Calculated properties

orthorhombic Ba2ZnBi2 in Ibam, no. 72, (010) in-plane biaxial strain of -3%
functional: HSE06@PBE
remark: doubtful: the step to a band edge, which was taken from another method's bands, may not hold here
calculated minimum direct energy gap: 0.676 eV

orthorhombic AgTaS3 in Amm2, no. 38
functional: LAK
calculated bandgap energy: 0.00 eV

monoclinic Ba2MnV2O9 in P21, no. 4
functional: DFT-r2SCAN
largest single-site spin moment (m_max): 2.860 Bohr magnetons

rhombohedral SrSn2As2 in R-3m, no. 166, (0001) in-plane biaxial strain of +1.6%
functional: DFT-r2SCAN
E_strained − E_unstrained: 4.648 meV atom⁻¹
mean in-plane normal stress in the tension-positive convention: 1.671 GPa

hexagonal vanadium monocarbide in P-6m2, no. 187, +2% equibiaxial strain in (0001), other strain components zero
functional: DFT-PBEsol
magnetic moment: 0.30 Bohr magnetons per atom

orthorhombic ordered Hf0.75Ti0.25O2 in Cmmm, no. 65, in the Hf3ZrO8 lattice
functional: DFT-PBEsol
lowest optical phonon frequency at Γ (imaginary shown as negative): -279.4 cm-1

tetragonal Pb2TiSnO6 in P4/mmm, no. 123
functional: DFT-PBEsol
volume: 12.8 Å3/atom

trigonal Zn6S3SeTe2 in P3m1, no. 156
functional: PET-OMat-S (machine-learned potential)
lowest optical phonon frequency at Γ (imaginary shown as negative): 30.28 cm-1

NaHHf2O5 in Cm
functional: DFT-PBE
volume: 13.0 Å3/atom

tetragonal LiAg2Al in P4/mmm, no. 123, (001) in-plane biaxial strain of +1%
functional: DFT-PBE
lowest optical phonon frequency at Γ (imaginary shown as negative): 80.10 cm-1

SbGaN2 in R3m
functional: DFT-PBE
density ρ: 5.320 g/cm³
avg. NN distance r_NN: 2.030 Å
a-axis length: 3.257 Å
c-axis length: 22.37 Å
average distance from the Sb site to its 4 nearest neighbors: 2.439 Å

rhombohedral Ga7P3Sb4 in R3m, no. 160
functional: DFT-PBEsol
a-axis length: 4.122 Å
c-axis length: 70.78 Å
density ρ: 5.108 g/cm³
avg. NN distance r_NN: 2.467 Å
shortest Sb–neighbor distance in the first coordination shell: 2.575 Å
first-shell Sb bond distance (max.): 2.654 Å

tetragonal Mn6AuZnN2 in P4/mmm, no. 123
functional: DFT-PBEsol
magnetic moment: 0.98 Bohr magnetons per atom

trigonal PbCdSSe in P3m1, no. 156, +0.5% axial strain in the [11-20] direction
functional: DFT-r2SCAN
volume: 25.1 Å3/atom

orthorhombic HfTaNb2C4 in Cmmm, no. 65, at 4.5 gigapascals
functional: DFT-r2SCAN
volume: 11.3 Å3/atom

trigonal ordered Hg0.5Mg0.5S0.75Se0.25 in P3m1, no. 156
functional: PET-OMAD-S (machine-learned potential)
C44: 12.38 GPa
VRH Poisson's ratio: 0.378
isotropic aggregate V_P: 3.733 km/s
transverse acoustic velocity v_T in polycrystalline form: 1.654 km/s
Debye temperature Θ_D from the average sound velocity: 190.7 K

BN in P-6m2, +1% biaxial strain in the (0001) plane
functional: DFT-HSE06
calculated bandgap energy: 5.64 eV
experiment: unstrained BN (P-6m2): optical gap = 6.04 eV (deep-UV cryogenic micro-photoluminescence of the exciton)

cubic GeNiSi in F-43m, no. 216, (001) in-plane biaxial strain of -1%
functional: DFT-PBEsol
density ρ: 6.273 g/cm³
avg. NN distance r_NN: 2.393 Å
shortest Ge–neighbor distance in the first coordination shell: 2.393 Å
first-shell Ge bond distance (max.): 2.393 Å
out-of-plane strain normal to (001): 1.353 %

Sc2Se2Te, isolated sheet
functional: rSCAN
electron effective mass m*: 0.66 m0

RuAl2 in Fddd, +2% uniaxial strain along [100]
functional: DFT-r2SCAN
volume: 13.9 Å3/atom

orthorhombic copper gallium oxide in Cmc21, no. 36, at 5 gigapascals
functional: DFT (LDA)
volume: 10.8 Å3/atom
experiment: CuGaO2 (R-3m) at ambient pressure: volume = 11.32 Å³/atom (diffraction)

monoclinic ordered In0.25Ga0.25Al0.5Sb in Cm, no. 8
functional: DFT-PBEsol
calculated minimum direct energy gap: 0.423 eV

tetragonal ordered Mg0.5Cd0.25Zn0.25O in P4/mmm, no. 123, (001) in-plane biaxial strain of +1.5%
functional: DFT (LDA)
remark: without LO-TO splitting
highest-frequency Γ mode without LO–TO splitting: 618 cm-1

wurtzite aluminum nitride
functional: HSE06@PBE
calculated bandgap energy: 5.36 eV
experiment: band gap = 6.1 eV (wurtzite, 0 K)

tetragonal In2ScAlO6 in I4/m, no. 87, at 4 gigapascals
functional: DFT-PBEsol
volume: 10.8 Å3/atom

tetragonal vanadyl molybdate in I4mm, no. 107, in the HfMoO5 lattice
functional: optB88-vdW
D(E) averaged from about 0.2 eV below to about 0.2 eV above E_F: 0.384 states/eV per atom

orthorhombic ordered InP0.25As0.75 in Cmm2, no. 35, +3.6% equibiaxial strain in (100), other strain components zero
functional: DFT-PBE
remark: without LO-TO splitting
highest-frequency Γ mode without LO–TO splitting: 263 cm-1

VO2 in I4/mmm
functional: DFT-PBEsol
a-axis length: 9.802 Å
c-axis length: 5.777 Å
density ρ: 1.985 g/cm³
avg. NN distance r_NN: 1.761 Å
shortest V–neighbor distance in the first coordination shell: 1.760 Å
first-shell V bond distance (max.): 1.764 Å
experiment: VO2 (P21/c): density = 4.65 g/cm³ (specific gravity)

hexagonal ordered Si0.5Sn0.5 in P63mc, no. 186
functional: GFN1-xTB (tight binding)
transverse acoustic velocity v_T in polycrystalline form: 2.239 km/s
Debye temperature Θ_D from the average sound velocity: 248.1 K

orthorhombic NiAuSn8 in C222, no. 21, +2% equibiaxial strain in (001), other strain components zero
functional: DFT-r2SCAN
remark: doubtful
E_strained − E_unstrained: 8.528 meV atom⁻¹

NiAs-type palladium antimonide, at 4 gigapascals
functional: SCAN
D(E) averaged from about 0.2 eV below to about 0.2 eV above E_F: 0.415 states/eV per atom
average Fermi velocity: 8.097 10⁵ m/s

orthorhombic CsBaI3 in Pnma, no. 62, -0.75% axial strain in the [001] direction
functional: DFT-PBEsol
electron effective mass m*: 0.93 m0